Calculated properties

trigonal CNb₂Se₂ (P3̄m1, No. 164) / PET-OMat-S (machine-learned potential) (remark: doubtful: it includes the strain energy of another functional's geometry) / formation energy: -0.77 eV/atom
MgPt6Bi (P4/mmm), Ag substituting for Pt (next to 4 Mg and 8 Pt), 1 in 24 / MS-PBEl (remark: doubtful: it includes the strain energy of another functional's geometry) / ΔE_sub: 0.64 eV
monoclinic In₄La₃Mg₂ (C2/m, No. 12), neutral La vacancy (site 2 of 2), pure-element reservoirs, 36-atom supercell / WC (remark: doubtful: it includes the strain energy of another functional's geometry) / ΔEf: 2.62 eV
orthorhombic ordered In₀.₅Ga₀.₅As (Pmm2, No. 25), neutral Ga vacancy (site 1 of 2), 24-atom supercell / BEEF-vdW / calculated energy gap between occupied and unoccupied states: 0.000 eV
Ta5W4Mo (P4/mmm), (101) surface, 12.6 Å film / r2SCAN meta-GGA / mean nearest-neighbor separation: 2.704 Å / z_max − z_min of the slab's atomic positions: 11.67 Å / minimum interatomic distance: 2.568 Å
orthorhombic Sr₂CuO₃ (distrontium copper trioxide) (Immm, No. 71), Ag-on-Sr substitution, 1 of 10 replaced / rev-vdW-DF2 (remark: doubtful: it includes the strain energy of another functional's geometry) / ΔE_sub: 5.58 eV
trigonal Br₆CrLiRb₂ (P3̄m1, No. 164), Na-on-Rb substitution, 1 of 6 replaced / r²SCAN+rVV10 / total magnetization of the cell: 9 μ_B / max. atomic spin moment ms: 2.941 μ_B
tetragonal BaLa₂O₅Zn (I4/mcm, No. 140), Sr-on-Ba substitution, 1 of 4 replaced / DFT (PBEsol) / calculated largest spacing between adjacent energy levels near the Fermi level: 3.077 eV / calculated energy gap between occupied and unoccupied states: 3.077 eV; vs experimental value: BaLa2O5Zn (I4/mcm): optical gap = 4.7 eV (roughly, from a Tauc plot for an indirect gap, at an unstated temperature, by diffuse reflectance, on a powder)